Computed values

Sc4La3BiO12 (space group P1), +2% equibiaxial strain in (001) / r2SCAN meta-GGA / unit-cell parameter a 5.859 Å / lattice constant b 5.862 Å / c-axis length 9.856 Å / crystallographic density Dx 5.999 g cm⁻³ / nearest-neighbor distance averaged over all atoms 2.144 Å / shortest O nearest-neighbour distance 2.028 Å
In2Ga3As2Sb3 (space group R3m), +1% biaxial strain in the (10-10) plane / r2SCAN meta-GGA / unit-cell parameter a 4.319 Å / c-axis length 53.74 Å / crystallographic density Dx 5.428 g cm⁻³ / nearest-neighbor distance averaged over all atoms 2.612 Å / shortest Sb nearest-neighbour distance 2.654 Å / distance from antimony to the furthest atom in its first coordination sphere 2.855 Å
Mg3Pb4S7 (space group R-3m), +1.5% [0001] uniaxial strain / r2SCAN meta-GGA / unit-cell parameter a 3.942 Å / c-axis length 71.13 Å / crystallographic density Dx 5.861 g cm⁻³ / nearest-neighbor distance averaged over all atoms 2.815 Å / shortest Mg nearest-neighbour distance 2.675 Å / distance from magnesium to the furthest atom in its first coordination sphere 2.712 Å
Li2LaYTe4 (space group P2/m) / r2SCAN meta-GGA / unit-cell parameter a 7.549 Å / lattice constant b 4.457 Å / c-axis length 7.726 Å / crystallographic density Dx 5.109 g cm⁻³ / nearest-neighbor distance averaged over all atoms 3.086 Å / lattice parameter β (conventional cell) 109.9 deg
Sn3TeS2Se3 (space group P3m1) / r²SCAN+rVV10 / unit-cell parameter a 3.807 Å / c-axis length 18.77 Å / crystallographic density Dx 5.531 g cm⁻³ / nearest-neighbor distance averaged over all atoms 2.699 Å
Zn3WN4 (space group I-42m) / HSE06 hybrid DFT / unit-cell parameter a 4.631 Å / c-axis length 9.141 Å / crystallographic density Dx 7.387 g cm⁻³ / nearest-neighbor distance averaged over all atoms 1.931 Å
HgPbSe2 (space group P-4m2) / r2SCAN meta-GGA / unit-cell parameter a 4.565 Å / c-axis length 6.629 Å / crystallographic density Dx 6.801 g cm⁻³ / nearest-neighbor distance averaged over all atoms 2.763 Å / mean Se–neighbor distance (4 nearest neighbors) 2.826 Å
LaRuAsO (space group P4/nmm) / r2SCAN meta-GGA / unit-cell parameter a 4.124 Å / c-axis length 8.571 Å / crystallographic density Dx 7.538 g cm⁻³ / nearest-neighbor distance averaged over all atoms 2.404 Å [experimental value: a = 4.12, c = 8.491 Å (ZrCuSiAs type, tetragonal, 300 K, powder XRD)]
MoN2 (space group P-6m2), 2.5 GPa / r2SCAN meta-GGA / unit-cell parameter a 2.901 Å / c-axis length 3.876 Å / crystallographic density Dx 7.288 g cm⁻³ / nearest-neighbor distance averaged over all atoms 1.623 Å / shortest N nearest-neighbour distance 1.392 Å / distance from nitrogen to the furthest atom in its first coordination sphere 1.392 Å
In2Si2O7 (space group P21/c) / HSE06 hybrid DFT / unit-cell parameter a 4.708 Å / lattice constant b 10.33 Å / c-axis length 5.416 Å / crystallographic density Dx 5.054 g cm⁻³ / nearest-neighbor distance averaged over all atoms 1.710 Å / lattice parameter β (conventional cell) 97.13 deg [experimental value: In2Si2O7 (C2/m): density 5112 kg/m³]
27R-SiC (space group R3m), -1.5% uniaxial strain along [1-100] / HSE06 hybrid DFT / unit-cell parameter a 3.041 Å / c-axis length 67.95 Å / crystallographic density Dx 3.272 g cm⁻³ / nearest-neighbor distance averaged over all atoms 1.867 Å / shortest Si nearest-neighbour distance 1.866 Å / distance from silicon to the furthest atom in its first coordination sphere 1.889 Å [experimental value: unstrained SiC (27R, R3m): a = 3.08, c = 68 Å, density 3.21 g/cm³]
MgY3N (space group Pmmm) / r2SCAN meta-GGA / unit-cell parameter a 3.526 Å / lattice constant b 4.811 Å / c-axis length 6.994 Å / crystallographic density Dx 4.270 g cm⁻³ / nearest-neighbor distance averaged over all atoms 2.631 Å
Mg3NCl2I (space group Pm) / r2SCAN meta-GGA / unit-cell parameter a 6.510 Å / lattice constant b 3.761 Å / c-axis length 6.748 Å / crystallographic density Dx 2.864 g cm⁻³ / nearest-neighbor distance averaged over all atoms 2.231 Å / lattice parameter β (conventional cell) 92.11 deg
Sc2S3 (space group C2/m), -0.75% [010] uniaxial strain / r2SCAN meta-GGA / unit-cell parameter a 13.85 Å / lattice constant b 3.692 Å / c-axis length 8.626 Å / crystallographic density Dx 2.905 g cm⁻³ / nearest-neighbor distance averaged over all atoms 2.511 Å / shortest Sc nearest-neighbour distance 2.453 Å [experimental value: unstrained Sc2S3 (Fddd): density 2.91 g/cm³]
ordered CaHf0.5Zr0.5Sb0.5P1.5 (space group Pm), 2 GPa / r2SCAN meta-GGA / unit-cell parameter a 6.774 Å / lattice constant b 3.884 Å / c-axis length 7.124 Å / crystallographic density Dx 5.271 g cm⁻³ / nearest-neighbor distance averaged over all atoms 2.713 Å / shortest Hf nearest-neighbour distance 2.600 Å
Ti3VC2N2 (space group P4mm) / r2SCAN meta-GGA / unit-cell parameter a 2.991 Å / c-axis length 8.508 Å / crystallographic density Dx 5.380 g cm⁻³ / nearest-neighbor distance averaged over all atoms 2.080 Å
GeSi2 (space group Imma), -1% equibiaxial strain in (001) / DFT (PBEsol) / unit-cell parameter a 3.857 Å / lattice constant b 11.56 Å / c-axis length 5.541 Å / crystallographic density Dx 3.463 g cm⁻³ / nearest-neighbor distance averaged over all atoms 2.357 Å / shortest Si nearest-neighbour distance 2.341 Å
MoSi3C4 (space group Cm) / r2SCAN meta-GGA / unit-cell parameter a 10.60 Å / lattice constant b 3.056 Å / c-axis length 5.520 Å / crystallographic density Dx 4.290 g cm⁻³ / nearest-neighbor distance averaged over all atoms 1.891 Å / lattice parameter β (conventional cell) 98.80 deg
Sc3Pd2Zn (space group P4/mmm) / r2SCAN meta-GGA / unit-cell parameter a 3.328 Å / c-axis length 9.772 Å / crystallographic density Dx 6.337 g cm⁻³ / nearest-neighbor distance averaged over all atoms 2.857 Å
CaZnGa2Al (space group I-4m2), +3% equibiaxial strain in (001) / r2SCAN meta-GGA / unit-cell parameter a 4.284 Å / c-axis length 10.89 Å / crystallographic density Dx 4.517 g cm⁻³ / nearest-neighbor distance averaged over all atoms 2.685 Å / shortest Zn nearest-neighbour distance 2.609 Å / distance from zinc to the furthest atom in its first coordination sphere 2.609 Å
ordered In0.25Ga0.5Al0.25As (space group I-42m) / r2SCAN meta-GGA / unit-cell parameter a 5.776 Å / c-axis length 11.56 Å / crystallographic density Dx 5.002 g cm⁻³ / nearest-neighbor distance averaged over all atoms 2.478 Å
A15 Nb3Ir / DFT (PBEsol) / unit-cell parameter a 5.109 Å / crystallographic density Dx 11.73 g cm⁻³ / nearest-neighbor distance averaged over all atoms 2.630 Å [experimental value: a = 5.131 Å (diffraction), density 11.52 g/cm³]
Y2AlInO6 (space group Cm), -1% biaxial strain in the (100) plane / HSE06 hybrid DFT / unit-cell parameter a 6.142 Å / lattice constant b 10.44 Å / c-axis length 11.77 Å / crystallographic density Dx 5.488 g cm⁻³ / nearest-neighbor distance averaged over all atoms 1.989 Å / shortest O nearest-neighbour distance 1.833 Å
CuHg2AlSe4 (space group I-4) / r2SCAN meta-GGA / unit-cell parameter a 5.914 Å / c-axis length 11.54 Å / crystallographic density Dx 6.645 g cm⁻³ / nearest-neighbor distance averaged over all atoms 2.479 Å
NbCo5 (space group F-43m), 6 GPa / r2SCAN meta-GGA / unit-cell parameter a 6.543 Å / crystallographic density Dx 9.188 g cm⁻³ / nearest-neighbor distance averaged over all atoms 2.438 Å / mean first-shell distance at the Co site 2.485 Å
A-type La2O3, +1.5% [11-20] uniaxial strain / r2SCAN meta-GGA / unit-cell parameter a 3.924 Å / c-axis length 6.106 Å / crystallographic density Dx 6.567 g cm⁻³ / nearest-neighbor distance averaged over all atoms 2.431 Å / shortest La nearest-neighbour distance 2.370 Å / distance from lanthanum to the furthest atom in its first coordination sphere 2.760 Å [experimental value: unstrained La2O3 (P-3m1): a = 3.935, c = 6.128 Å, density 6.51 g/cm³ (approximate)]
Sr4IrAu (space group P4/mmm) / r2SCAN meta-GGA / unit-cell parameter a 5.219 Å / c-axis length 7.456 Å / crystallographic density Dx 6.048 g cm⁻³ / nearest-neighbor distance averaged over all atoms 3.167 Å
SrZnO2 (space group R-3m) / HSE06 hybrid DFT / unit-cell parameter a 3.828 Å / c-axis length 18.01 Å / crystallographic density Dx 4.032 g cm⁻³ / nearest-neighbor distance averaged over all atoms 1.950 Å / shortest Zn nearest-neighbour distance 1.753 Å / distance from zinc to the furthest atom in its first coordination sphere 1.753 Å
Ga3P2Sb (space group P3m1) / r2SCAN meta-GGA / unit-cell parameter a 4.014 Å / c-axis length 9.872 Å / crystallographic density Dx 4.737 g cm⁻³ / nearest-neighbor distance averaged over all atoms 2.402 Å
CdAl4As4S (space group R3m), -1% equibiaxial strain in (10-10) / DFT (PBEsol) / unit-cell parameter a 4.037 Å / c-axis length 48.98 Å / crystallographic density Dx 4.015 g cm⁻³ / nearest-neighbor distance averaged over all atoms 2.418 Å / shortest Cd nearest-neighbour distance 2.539 Å / distance from cadmium to the furthest atom in its first coordination sphere 2.553 Å
CaGa2Sb2O7 (space group R32) / r2SCAN meta-GGA / unit-cell parameter a 5.334 Å / c-axis length 23.17 Å / crystallographic density Dx 4.670 g cm⁻³ / nearest-neighbor distance averaged over all atoms 1.907 Å
Sc2PBi (space group P6_3/mmc), 1.5 GPa / r2SCAN meta-GGA / unit-cell parameter a 3.894 Å / c-axis length 13.54 Å / crystallographic density Dx 6.164 g cm⁻³ / nearest-neighbor distance averaged over all atoms 2.741 Å